Calculated properties

r2SCAN meta-GGA run on Ti9N (space group C2/m) finished: net magnetic moment = 0.00 μB per atom
HSE06 hybrid DFT run on BAsO4 (space group C2221) finished: net magnetic moment = 0.00 μB per atom
r2SCAN+U run on Tl2Mn(H2P2O7)2·2H2O (space group P-1) (remark: the magnetic order is undecided) finished: largest atomic moment = 4.28 μB, magnetisation = 0.15 T, lead of parallel spins over the best other order = 0.0 meV per magnetic atom
HSE06 hybrid DFT run on MgNaSCl7 (space group R3) finished: calculated band gap = 3.98 eV
r2SCAN+D3 run on Gd4TeSeS4 (space group P2/m) finished: formation energy = -2.20 eV per atom
r2SCAN+rVV10 run on PdMgCsF5 (space group Cmcm) finished: density = 5.15 g/cm³, energy above competing phases = 100 meV/atom, cohesive energy = 4.15 eV/atom
r2SCAN meta-GGA run on CdLi2Ge (space group Pmmn) finished: volume = 16.7 Å³ per atom
r2SCAN meta-GGA run on Ru2Gd3Si3 (space group Cmcm) finished: volume = 19.6 Å³ per atom
r2SCAN meta-GGA run on SnSiO4 (space group I41/amd) finished: calculated least direct gap = 3.16 eV
DFT (PBEsol) run on TlSe-type InTlTe2 finished: net magnetic moment = 0.00 μB per atom
r2SCAN+rVV10 run on FeRbSe2 (space group C2/c) finished: volume = 29.0 Å³ per atom
r2SCAN+U run on MnVP2O8F2 (space group P-1) finished: largest atomic moment = 3.34 μB, magnetisation = 0.00 T, lead of parallel spins over the best other order = -2 meV per magnetic atom
DFT (PBE) run on Pd8NiAs (space group C2/m) finished: net magnetic moment = 0.00 μB per atom
DFT (PBE) run on β-V2O5P (space group I41/amd) finished: net magnetic moment = 0.00 μB per atom [lab value: VP0.5O2.5 (alloy, C2/c): saturation moment per atom 0.0775 μB (2 K, magnetisation)]
r2SCAN+rVV10 run on CrCs4P2Cl2 (space group C2/m) (remark: the magnetic order is undecided) finished: net magnetic moment = 0.22 μB per atom
a learned potential, which relaxed it where DFT didn't run on TiF3 (space group I4132) finished: volume, as a learned potential alone relaxes it = 21.80 Å³ per atom, formation energy, as a learned potential alone relaxes it = -3.417 eV per atom, energy above rivals, as a learned potential alone relaxes it = 156 meV per atom
r2SCAN meta-GGA run on Tc2KRbCl6 (space group Fm-3m) finished: largest atomic moment = 3.87 μB, magnetisation = 0.40 T
r2SCAN meta-GGA run on TaTiGdO6 (space group P312) finished: shear modulus = 73.6 GPa, Young's modulus = 192 GPa
DFT (PBE) run on Ir2CaSi2 (space group I4/mmm) finished: volume = 16.9 Å³ per atom
DFT (PBE) run on cubic antiperovskite Li3HS finished: net magnetic moment = 0.00 μB per atom
r2SCAN meta-GGA run on VCuCsSe3 (space group Cmc21) finished: density = 5.08 g/cm³, cohesive energy = 3.72 eV/atom
DFT (PBE) run on ZrB (space group R-3m) finished: volume = 13.9 Å³ per atom
HSE06 hybrid DFT run on TaTlN2 (space group I-42d) finished: calculated least direct gap = 2.40 eV
r2SCAN meta-GGA run on RbZn4P3 (space group P4/mmm) finished: formation energy = -0.41 eV per atom